{"formula": "In₂Cu₂TeS₃", "sg": "C2", "case": "neutral V_Cu", "xc": "r2SCAN", "ΔM_tot per vacancy [μB]": 0.00}
{"formula": "Ti2VO5", "sg": "Cmcm", "xc": "r2SCAN", "shear modulus [GPa]": 72, "modulus of elasticity [GPa]": 193}
{"formula": "LiBiSiO4", "sg": "Pna21", "xc": "r2SCAN", "shear modulus [GPa]": 39, "modulus of elasticity [GPa]": 98}
{"formula": "Pd4Cu5Si", "sg": "P-1", "case": "(02-1) surface", "xc": "r2SCAN", "surface energy γ [J m-2]": 1.5}
{"formula": "In₄GeS₄", "sg": "Pa3̄", "case": "C_Ge", "xc": "r2SCAN, against HSE06's band edges", "donor level below the CBM [eV]": 1.73, "min(E_T − E_V, E_C − E_T) for the deepest defect level [eV]": 0.29}
{"formula": "InAg₃F₆", "sg": "P2₁/c", "xc": "r2SCAN", "V/N [Å^3/atom]": 15}
{"formula": "OsTcNb₂", "sg": "Fm3̄m", "case": "(110)-oriented surface", "xc": "r2SCAN", "vacuum work function [eV]": 4.5}
{"formula": "RuTe7Se32", "sg": "P1", "xc": "r2SCAN+rVV10", "ρ_calc [g/cm³]": 4.76, "E_hull (compound itself excluded from the hull) [meV/atom]": 136, "energy of cohesion [eV/atom]": 2.66}
{"formula": "Ta2MnFe3", "sg": "P63/mmc", "case": "(0001) surface", "xc": "r2SCAN", "E_ad of Cl using r²SCAN [eV]": -2.25}
{"formula": "In₉Ni₄Y₁₁", "sg": "Cmmm", "xc": "r2SCAN", "shear modulus [GPa]": 37, "modulus of elasticity [GPa]": 95}
{"formula": "wurtz-stannite MgCu₂SiS₄", "case": "gap: HSE06, wavelength: 589, thickness: 500", "xc": "r2SCAN with independent particles and HSE06's gap, at 589 nm", "refractive index at 589 nm (for photon energies below the direct gap)": 2.50, "optical birefringence at λ = 589 nm (provided ħω is below the direct bandgap)": 0.070}
{"formula": "HNO₃XeF₂", "sg": "Pnma", "xc": "r2SCAN+D4", "bulk modulus K [GPa]": 12}
{"formula": "Al₆Co₅", "sg": "Immm", "xc": "PBEsol", "total magnetic moment per atom [μB per atom]": 0.0}
{"formula": "Al₂NiNd", "sg": "Cmcm", "xc": "r2SCAN", "ρ_calc [g/cm³]": 5.61, "E_hull (compound itself excluded from the hull) [meV/atom]": -22, "DOS(E_F) [per eV per atom]": 0.46}
{"formula": "Y₃Te₄", "sg": "C2/m", "xc": "r2SCAN+rVV10", "V/N [Å^3/atom]": 32}
{"formula": "WV₃", "sg": "Cmmm", "xc": "r2SCAN", "bulk modulus K [GPa]": 223}
{"formula": "Cs2Zn3S4", "sg": "Ibam", "xc": "r2SCAN", "shear modulus [GPa]": 19, "modulus of elasticity [GPa]": 47}
{"formula": "Ta₂Te₃", "sg": "C2/m", "xc": "r2SCAN+D4", "exfoliation energy excluding the vdW contribution [meV/Å^2]": 5.2}
{"formula": "Mo₆LaSe₄S₄", "sg": "P1", "case": "(101)-oriented surface", "xc": "r2SCAN", "surface energy γ [J m-2]": 0.6}
{"formula": "CuNa₂P", "sg": "Cmcm", "xc": "HSE06", "theoretical minimum direct band gap [eV]": 1.49}
{"formula": "Tb2AgSi3", "sg": "Fmmm", "xc": "r2SCAN", "ρ_calc [g/cm³]": 7.10, "E_hull (compound itself excluded from the hull) [meV/atom]": -32, "DOS(E_F) [per eV per atom]": 0.24}
{"formula": "In₃Pd", "sg": "Cmcm", "case": "(170)-oriented surface", "xc": "r2SCAN", "surface energy γ [J m-2]": 0.7}
{"formula": "Zr2Si", "sg": "I4/mcm", "case": "(103) surface", "xc": "PBEsol", "surface energy γ [J m-2]": 2.4}
{"formula": "shortite Na₂Ca₂C₃O₉", "xc": "HSE06", "theoretical minimum direct band gap [eV]": 6.72, "measured": "optical gap = 6.05 eV (powder, UV cutoff edge in diffuse reflectance)"}